Simulation summary

B-tantala by AM05+U → calculated widest gap near the Fermi level 3.126 eV, calculated gap between filled and empty levels 3.126 eV [measured: Ta2O5 (Amm2): band gap 4.0 eV (powder, diffuse reflectance)]